a (110)-oriented AuMgSr2 surface in #123 (t_film = 10.8 Å) was studied in HSE06, where its calculated energy band gap equals 0.0 eV. Within PBEsol, a (111)-oriented Al2BRh6 surface in #225 (t_film = 13.5 Å) is found to have a work function Φ of 5.0 eV. a (10-10)-oriented Au3Ni2PdSn6 surface in #164 (t_film = 10.7 Å) was studied in PBEsol, where its work function Φ equals 4.4 eV. SnS in P21/m was studied in r²SCAN+rVV10, where its mean atomic volume equals 24 Å^3/atom. Experiment gives SnS (Pnma) a volume of 24.19 Å³/atom (diffraction). Within r²SCAN+D3(BJ)-ATM, neutral antisite palladium on the indium sublattice (Pd_{In}) in Cu2InPd in #123 (supercell size: 32 atoms) is found to have a density of electronic states g(E) within roughly 0.4 eV on either side of the Fermi level of 0.320 states/eV per atom. A lanthanum substitutional on titanium (La_{Ti}) in MoSi2-type PdTi2 (substituted fraction x = 1/18) was studied in r²SCAN+SOC (remark: doubtful: it includes the strain energy of another functional's geometry), where its ΔE_sub equals 1.8 eV. Within r2SCAN, BaLaTe2 in P63/mmc is found to have an a-axis lattice constant of 4.683 angstrom and a cell length c of 16.14 angstrom. Cl2INa in #194 was studied in HSE06, where its calculated direct gap Eg,dir equals 2.582 eV. A neutral lanthanum vacancy (V_{La}) in Ge5La in #71 (supercell size: 24 atoms) was studied in HSE06, where its density of electronic states g(E) within roughly 0.4 eV on either side of the Fermi level equals 0.370 states/eV per atom. Within HSE06, an iron substitutional on niobium (Fe_{Nb}) in A15 GeNb3 in #223 (substituted fraction x = 1/24) is found to have a ΔE_sub of 1.7 eV. Within LDA, P12Ru4Y in #204 is found to have a density of electronic states g(E) within roughly 0.4 eV on either side of the Fermi level of 0.185 states/eV per atom. Neutral interstitial hydrogen (H_{i}) in AlIn2N8Sc5 in #10 (32-atom cell, chemical potentials of the pure elements) was studied in optB86b-vdW (remark: doubtful: it includes the strain energy of another functional's geometry), where its energy of formation equals 1.4 eV. A lead substitutional on tantalum (Pb_{Ta}) in N5Ta4 in #87 (substituted fraction x = 1/16) was studied in PET-OMat-S (machine-learned potential), where its ΔE_sub equals 6.8 eV. Within PBEsol, Cs4AcY3Te8 in C2/m is found to have a formation energy referenced to the P63/mmc phases of CsAcTe2 and CsYTe2 of 11.65 meV per atom. Within optPBE-vdW, LiMnO5P in #2 is found to have a highest spin magnetic moment among all atomic sites of 2.444 Bohr magnetons. Within PBEsol, a (001)-oriented C2CsN5 surface in #15 (t_film = 12.0 Å) is found to have an E_vac − E_CBM of 2.3 eV.